Mn2Fe3Ge in I4_1/amd, #141
functional: r2SCAN meta-GGA
volume: 13 Å³/atom

BaCu2GeTe4 in Ama2, #40
functional: r²SCAN+rVV10
volume: 30 Å³/atom

Mg2NCl in R-3m
functional: HSE06 hybrid DFT
volume: 14 Å³/atom

beta-CsBiS2 in P21/c
functional: r²SCAN+rVV10
volume: 33 Å³/atom

LiBaSrReN4 in P21/m, no spin
functional: r2SCAN meta-GGA
volume: 16 Å³/atom

Rh4Be3Si in I4/mmm, #139
functional: r2SCAN meta-GGA
volume: 11 Å³/atom

Th5Ge4As in I4/m
functional: r²SCAN+rVV10
volume: 28 Å³/atom

HfTe4 in P2_1/m, #11
functional: r²SCAN+rVV10
volume: 33 Å³/atom

CaZnBi2 in P4/nmm
functional: r²SCAN+rVV10
volume: 27 Å³/atom

Ti6O in P-31m, #162
functional: r²SCAN+rVV10
volume: 15 Å³/atom
experiment: volume 15.43 Å³/atom (diffraction)

rock-salt ScN in Fm-3m, #225, no spin
functional: r2SCAN meta-GGA
volume: 11 Å³/atom
experiment: ScN (Fm-3m): volume 10.94 Å³/atom (diffraction)

Ba7ScW8O32 in P1
functional: B3LYP
volume: 17 Å³/atom

HfTi3N4 in Pm-3m
functional: r²SCAN-L
volume: 10 Å³/atom

CaBiO2Cl in P2_1/m, #11
functional: r2SCAN meta-GGA
volume: 20 Å³/atom

Rh6CuGa5 in Cmmm
functional: r2SCAN meta-GGA
volume: 13 Å³/atom

Ba4Zr3TiO12 in R3m, #160, no spin
functional: r²SCANh
volume: 14 Å³/atom

RbAsH2 in Pmmn
functional: r²SCAN+rVV10
volume: 24 Å³/atom

ScIn2Zr2Te6 in Cm, #8, no spin
functional: r²SCAN+rVV10
volume: 31 Å³/atom

YRh2Ge2 in I4/mmm, #139
functional: r2SCAN meta-GGA
volume: 17 Å³/atom
experiment: volume 17.18 Å³/atom (diffraction)

Y3Bi2Se in P-3m1, #164
functional: r²SCAN+rVV10
volume: 29 Å³/atom

Ag3AuO2 in R-3m
functional: r2SCAN meta-GGA
volume: 18 Å³/atom

Ca3Co2V3O12 in C2/c, #15
functional: r²SCAN+U
volume: 12 Å³/atom

Pu2Ni2Sn in P4/mbm, #127
functional: r²SCAN+rVV10
volume: 19 Å³/atom

ordered Tl2Te0.5Se2.5 in P-1, #2
functional: r²SCAN+rVV10
volume: 30 Å³/atom